BiSbSe3, sheet | PBE | average electron effective mass: 0.11 m_0
monoclinic Cd5Hg5S2Se8 (Cm, no. 8) | Stillinger-Weber (force field) | incompressibility: 55 GPa
CaNi2Cr2O8 (P1) | PBE+U | largest local spin magnetic moment μ_spin: 1.780 μ_B
rhombohedral Sc4In2AlN7 (R3m, no. 160), -1.5% strain applied along the [0001] axis | PBE | mean lateral strain ε_lat: 0.288 %
orthorhombic Al2SnO5 (Cmcm, no. 63), biaxial ε_∥ = +0.8%, (001) plane | PBEsol | average electron effective mass: 0.37 m_0
orthorhombic La2Ti2O7 (Cmc2_1, no. 36), shear strain of +2.4% between the [010] and [100] directions | PBEsol | strain energy: 1.636 meV/atom | shearing stress: 1.753 GPa
hexagonal GaP, under biaxial strain of -1.5% in the (0001) plane, other dimensions fixed | AM05 | average electron effective mass: 0.33 m_0; vs measured: unstrained GaP (F-43m): electron mass = 0.35 m_e (298 K)
rhombohedral ordered CdSe0.5Te0.5 (R-3m, no. 166), +2.4% strain along [0001], no Poisson relaxation | PET-OMAD-S (machine-learned potential) | strain energy: 3.464 meV/atom | σ (uniaxial, tension positive): 1.800 GPa
monoclinic SiCO4 (C2, no. 5) | LAK | calculated minimum direct band gap: 5.558 eV
trigonal WSSe (P-3m1, no. 164) | LDA (remark: doubtful: it includes the strain energy of another functional's geometry) | heat of formation: -0.80 eV atom⁻¹
SiGe (P3m1), +1.5% biaxial strain in the (11-20) plane | PBEsol | strain energy: 5.267 meV/atom | avg. in-plane stress (+ = tension): 2.622 GPa
SrHfTe6, 2D sheet | PET-MAD-S 1.6 (machine-learned potential) (remark: without LO-TO splitting) | highest phonon wavenumber at q = 0 (without LO–TO splitting): 161 cm-1
SiC (P3m1) | GFN1-xTB (tight binding) | average volume per atom: 11.8 Å³ per atom; vs measured: SiC (R3m): volume = 10.35 Å³/atom (diffraction)
orthorhombic HgPbSSe (Pmm2, no. 25) | PBEsol (remark: doubtful) | ε_∞ (isotropic average): 9.357 | mean long-wavelength refractive index: 3.059
TiSSe (P3m1), on the lattice of SnSSe | optB88-vdW | calculated minimum direct band gap: 0.221 eV
tetragonal In2GaP3 (I-4m2, no. 119), biaxial ε_∥ = -3%, (110) plane | rVV10 | average electron effective mass: 0.08 m_0
monoclinic Cu2InScO4 (P2/m, no. 10) | PW91 (remark: doubtful) | m_h* (harmonic average over directions): 4.259 m_0
tetragonal ordered Ba0.5Sr0.5F2 (P4/mmm, no. 123) | PET-MAD-S 1.6 (machine-learned potential) | average volume per atom: 18.0 Å³ per atom
GeSi3O8 (Cmmm), +3% biaxial strain in the (010) plane | PBE | average volume per atom: 8.9 Å³ per atom
PdAu (R-3m), +1.5% biaxial strain in the (10-10) plane | PBEsol | DOS near E_F (about ±0.2 eV): 0.650 states/eV per atom | ⟨v_F⟩: 5.184 10⁵ m/s | strain energy: 5.062 meV/atom | avg. in-plane stress (+ = tension): 3.400 GPa
Al3SbAs2 (I-4m2) | PET-MAD-S 1.6 (machine-learned potential) (remark: without LO-TO splitting) | highest phonon wavenumber at q = 0 (without LO–TO splitting): 368 cm-1
tetragonal Ba2ZrTiO6 (P4/mmm, no. 123), under an applied pressure of 8 GPa | PBEsol | average volume per atom: 13.0 Å³ per atom
anatase HfO2 (I4_1/amd, no. 141) | GW (G0W0@PBEsol) | calculated energy band gap: 6.45 eV; vs measured: HfO2 (phase not stated): band gap = 5.5 eV (approximate)
hexagonal WC (P6_3mc, no. 186) | PBEsol | wavenumber of the lowest-lying optical phonon at the Brillouin zone centre (negative if imaginary): 20.83 cm-1
trigonal Cs3BiSbBr9 (P3m1, no. 156), shear strain of +2.25% between the [11-20] and [1-100] directions | PET-MAD-S 1.6 (machine-learned potential) | strain energy: 0.329 meV/atom | shearing stress: 0.121 GPa
tetragonal PdF2 (P4_2/mnm, no. 136), constrained to the CoF2 lattice | PBE | DOS near E_F (about ±0.2 eV): 0.666 states/eV per atom
trigonal ordered ReS0.5Se1.5 (P-3m1, no. 164) | PBE+D3(BJ) | density: 9.667 g/cm3 | nearest-neighbor distance averaged over all atoms: 2.482 Å | lattice constant a: 3.166 Å | unit-cell parameter c: 25.38 Å | ⟨d_NN⟩ (Re site, 6-fold coordination): 2.501 Å
VWN2 (R-3m), at 5 GPa | PBEsol (remark: doubtful) | average volume per atom: 9.2 Å³ per atom
trigonal In2AlAs3 (P3m1, no. 156) | revPBE+D3(BJ) | polycrystalline shear modulus in the Voigt-Reuss-Hill approximation: 29.88 GPa | modulus of elasticity (Hill average): 77.32 GPa | elastic stiffness constant C11: 108.2 GPa | elastic stiffness constant C12: 41.98 GPa | elastic stiffness constant C13: 35.73 GPa
orthorhombic TiGeO4 (Cmmm, no. 65) | PBE (remark: doubtful) | total (electronic + ionic) dielectric constant: 151.7
cubic InN (F-43m, no. 216), biaxial ε_∥ = -2%, (001) plane | PBE+D3(BJ) | strain energy: 5.305 meV/atom | avg. in-plane stress (+ = tension): -2.753 GPa
orthorhombic CuGaAsCl (I2_12_12_1, no. 24) | PBE (remark: without LO-TO splitting) | highest phonon wavenumber at q = 0 (without LO–TO splitting): 291 cm-1